r2SCAN+rVV10 predicts that In₂Sb₂Te₅ (P3̄m1, no. 164) has a volume per atom of 31.5 A^3/atom. DFT-r2SCAN gives Ag₂CdSiTe₃S (Cm, no. 8) a volume per atom of 28.9 A^3/atom. DFT-r2SCAN predicts that zinc-blende thallium phosphide has a volume per atom of 27.6 A^3/atom. DFT-r2SCAN predicts that Y₂Hf₂O₅Se₂ (I4/mmm, no. 139) has a volume per atom of 17.2 A^3/atom. HSE06+D3 gives Rb₂SnO₂ (P2₁2₁2₁, no. 19) a volume per atom of 22.8 A^3/atom. Experiment gives it a volume of 24.10 Å³/atom (diffraction). r2SCANh predicts that BaSnGe3O9 (P-6c2) has a volume per atom of 15.2 A^3/atom. When it is measured, the volume is 15.04 Å³/atom (diffraction). DFT-HSE06 gives Cu2SnBr6 (R-3) a volume per atom of 31.5 A^3/atom. DFT-r2SCAN predicts that monoclinic bismuth manganese trioxide (C2/c, no. 15) has a volume per atom of 12.2 A^3/atom. DFT-r2SCAN predicts that PbLu₂Se₄ (Pnma, no. 62) has a volume per atom of 26.8 A^3/atom. DFT-r2SCAN predicts that Ca3ZnSi2 (P21/m) has a volume per atom of 23.7 A^3/atom. DFT-r2SCAN predicts that LaNiC2 (Amm2) has a volume per atom of 13.9 A^3/atom. DFT-r2SCAN predicts that Gd₅Y₃O₁₂ (I2₁2₁2₁, no. 24) has a volume per atom of 15.4 A^3/atom. optB86b-vdW gives PbTe₂ (R3̄m, no. 166) a volume per atom of 32.9 A^3/atom. DFT-r2SCAN predicts that NaNb₂O₄ (Pbcm, no. 57) has a volume per atom of 12.9 A^3/atom. rev-vdW-DF2 gives TaTe₅ (Cmcm, no. 63) a volume per atom of 30.8 A^3/atom. DFT-r2SCAN predicts that ordered Cu₂Sn₀.₅Ge₀.₅ (P6̄m2, no. 187) has a volume per atom of 14.5 A^3/atom.